NiIrV₂Si₂ (R3m) by PET-OMat-S (machine-learned potential) → cell volume per atom 15.1 Å^3/atom
H₂Sb₂HfO₆ (P3̄m1), at 3 GPa by CHGNet 0.3.0+D3(BJ) (machine-learned potential) → cell volume per atom 13.1 Å^3/atom
BAs (P6̄m2) by rev-vdW-DF2 → Voigt–Reuss–Hill shear modulus 39.21 GPa, isotropic Young's modulus in the Voigt–Reuss–Hill (VRH) scheme 96.70 GPa, C11 337.6 GPa, C12 96.73 GPa, C13 -0.32 GPa [lab value: BAs (cubic, F-43m): Young's modulus 388 GPa (single crystal); BAs (zinc blende, F-43m): shear modulus 128 GPa (single crystal, from measured elastic constants)]
Zn5S3Te2 (R3m), -2% uniaxial strain along [11-20] by LDA → strain energy Es 2.459 meV/atom, uniaxial normal stress (compression negative) -1.797 GPa
Pt₂VSe₄Te₂ (P3̄m1), at 2 GPa by PBE+D3(BJ) → magnetization M 0.17 Bohr magnetons per atom
Hf₂SiGeO₈ (P2/m) by PBEsol → electron band mass 0.44 m0
InAu₂ (P6₃/mmc) by PBEsol → volumetric mass density 15.17 g/cc, avg. NN distance rNN 2.778 Å, cell length a 4.754 Å, cell length c 5.690 Å, mean first-shell distance ⟨R⟩ for the Au site 3.010 Å
Bi₂Fe₂LiNa (P4mm) by MACE-MPA-0 (machine-learned potential) → cell volume per atom 22.4 Å^3/atom
ordered PbS₀.₂₅Se₀.₇₅ (P4/mmm) by r2SCAN → ΔHf -0.67 eV/atom
SnHfMg₂O₆ (R3) by PBE → ΔHf -2.59 eV/atom
CaCl₂, 2D sheet, -1.5% uniaxial strain in its plane, at right angles to a shortest lattice vector by PBEsol → ionisation energy 8.20 eV
TaGe (F4̄3m), at 4 GPa by SCAN → density of states within about 0.2 eV of the Fermi energy 0.679 states/eV per atom, Fermi velocity averaged over the Fermi surface 4.417 10⁵ m/s
Ti2CN (P4/mmm), at 8 GPa by PBEsol → cell volume per atom 9.3 Å^3/atom
TiGe (F4̄3m) by LAK → calculated lowest direct bandgap 0.646 eV
NiIr₂Fe (P6̄m2) by PET-OMat-S (machine-learned potential) → cell volume per atom 12.8 Å^3/atom
GeSiCSn (Pmm2), at 5 GPa by PBEsol → density of states within about 0.2 eV of the Fermi energy 0.258 states/eV per atom, Fermi velocity averaged over the Fermi surface 8.586 10⁵ m/s
Zn₃MgS₂Se₂ (P3m1), at 8 GPa by PBEsol → electron band mass 0.17 m0
PbSi₃CGe₃ (R3m) by PBE → ΔHf 0.39 eV/atom
TaScO₄ (I4̄m2) by PBE → calculated bandgap 2.70 eV
InBPSb (R3m) by optB88-vdW → C13 30.44 GPa, C33 165.5 GPa, C44 33.88 GPa, VRH Poisson's ratio 0.240, theoretical Vickers hardness (Hv, empirical model) 6.429 GPa, polycrystalline longitudinal elastic wave velocity vl 4.954 km s⁻¹
ordered MnTe₀.₇₅Se₀.₂₅ (Pm3̄m) by SevenNet-l3i5 (machine-learned potential) (remark: not the ground state) → lowest Γ-point phonon frequency excluding acoustic modes (imaginary reported as negative) 47.40 cm^-1
InAgCs₄H₈ (Cmmm) by RPBE (remark: doubtful) → density of states within about 0.4 eV of the Fermi energy 0.356 states/eV per atom
Cr2MoO9 (Cmmm) by PBEsol → cell volume per atom 13.3 Å^3/atom
CoGe (Pm3̄m) by PET-OMat-S (machine-learned potential) → cell volume per atom 12.5 Å^3/atom